First-principles data

rhombohedral chromic chloride was studied in r2SCAN+rVV10, where its calculated bandgap equals 2.35 eV. As measured, it has an optical gap of 1.76 eV (single crystal, low-temperature absorbance).